Task: estimate the rigid-ion Morse (force field) result for ZrGeO4 [I41/a] (-0.75% biaxial strain in the (001) plane).
Answer: lowest optical phonon frequency at Γ (imaginary shown as negative) 162.4 1/cm

Task: estimate the HSE06 result for Ga<sub>2</sub>AlBP<sub>4</sub> [P3m1] (+3% biaxial strain in the (10-10) plane, other dimensions held).
Answer: calculated band-gap energy 1.24 eV

Task: estimate the PBEsol result for PdGe [P2<sub>1</sub>3] (at 15 GPa).
Answer: atomic volume 14.1 A^3/atom
Experimentally, PdGe (Pnma) at ambient pressure has a volume of 15.75 Å³/atom (diffraction).

Task: estimate the HSE06 result for Ti<sub>2</sub>HgBr<sub>4</sub> [C2/m].
Answer: calculated band-gap energy 0.71 eV

Task: estimate the r2SCAN result for ZnS [P3m1] (+2.4% biaxial strain in the (0001) plane).
Answer: length of lattice vector a 3.900 Å, lattice parameter c 24.59 Å, ρ 3.998 g/cc, average nearest-neighbour interatomic distance 2.342 Å, minimum distance from S to its nearest neighbors 2.340 Å and first-shell S bond distance (max.) 2.368 Å
Experiment gives unstrained ZnS (phase not stated) a density of 4100 kg/m³ (Ag-activated scintillator).

Task: estimate the PBEsol result for SrAuIn<sub>2</sub>Ge [I4mm].
Answer: ρ(300 K) 17.9 μΩ-cm

Task: estimate the MACE-MPA-0 (machine-learned potential) result for Hf4PtCo [P4/mmm].
Answer: G<sub>H</sub> 53.07 GPa, modulus of elasticity (Hill average) 141.1 GPa, second-order elastic constant C<sub>11</sub> 207.9 GPa, second-order elastic constant C<sub>12</sub> 82.49 GPa, second-order elastic constant C<sub>13</sub> 117.8 GPa and second-order elastic constant C<sub>33</sub> 193.2 GPa

Task: estimate the HSE06 result for Heusler Co<sub>2</sub>MnGa (-1% biaxial strain in the (111) plane) (remark: doubtful; without LO-TO splitting).
Answer: highest Γ-point phonon frequency 264 1/cm
In experiments on Co2MnGa (Fm-3m), the highest zone-centre phonon is 260 cm⁻¹ (film, room-temperature infrared reflectance and transmittance).